When cubic Ba2SnTiO6 (Fm-3m) (-1% uniaxial strain along [001]) is calculated with PBEsol, the volume per atom is 13.3 Å³ per atom.
We ran PBE+U on monoclinic MnI2O6 (P2_1) and found that its volume per atom is 16.6 Å³ per atom.
We ran PBE+U on M'-type gadolinium orthotantalate and found that its volume per atom is 13.0 Å³ per atom. Measurements on it find a volume of 12.61 Å³/atom (diffraction).
When rhombohedral InBPSb (R3m) (at 1.5 GPa) is calculated with r2SCAN, the volume per atom is 21.5 Å³ per atom.